Computed values

| compound | symmetry | system | expt. | functional | remark | result |
|---|---|---|---|---|---|---|
| LuGa3Te4 | I422, tetragonal | - | - | PBE | - | heat of formation -0.4 eV atom⁻¹ |
| NaLiSe2 | P63/mmc | - | - | PET-OMat-S (machine-learned potential) | - | relative energy vs. the P3m1 ordering with 50% heteroatomic pairs -10.17 meV atom⁻¹ |
| BaZn2Sn2 | P4/nmm, tetragonal | +1% (001) biaxial strain | - | PBEsol | - | strain perpendicular to the (001) plane -0.923 % |
| MoCo2 | Fd-3m | - | - | WC | - | total magnetic moment per atom 0.3 μB per atom |
| NaLaAg2Zn2 | Cm, monoclinic | uniaxially strained by +0.8% along [010] | - | PET-MAD-S 1.6 (machine-learned potential) | - | cell volume per atom 22 Å³ per atom |
| B1 indium nitride | - | - | InN (P63mc): volume 15.39 Å³/atom (diffraction) | PBEsol | - | cell volume per atom 13 Å³ per atom |
| FePt3Si4 | R3, rhombohedral | - | - | PBE | - | electronic DOS in a window of about ±0.2 eV centered on the Fermi energy 0.440 states/eV per atom |
| Zr6NiTe2 | P-62m, hexagonal | +1.2% (0001) biaxial strain | - | LDA | - | calculated band-gap energy 0.0 eV |
| Ta2Si6CGe7 | P3m1, trigonal | - | - | PET-OMat-S (machine-learned potential) | without LO-TO splitting | top zone-centre optical mode 692 cm^-1 |
| zinc-blende GaP | F-43m | - | volume 20.24 Å³/atom (diffraction) | PBE+rVV10L | - | cell volume per atom 21 Å³ per atom |
| GeSi5N8 | Pm, monoclinic | - | - | PBEsol | - | unit-cell parameter a 7.678 angstrom; b-axis lattice constant 2.939 angstrom; c lattice constant 7.701 angstrom; ρ 3.580 g cm⁻³; average nearest-neighbor distance 1.742 angstrom; lattice parameter β (conventional cell) 119.8 deg |
| CuBiTeSe | Pmc21 | +2% biaxial strain in the (100) plane | - | PBE | - | E(ε) − E(0) 2.803 meV atom⁻¹; average in-plane stress (σxx + σyy)/2 (tensile > 0) 0.823 GPa |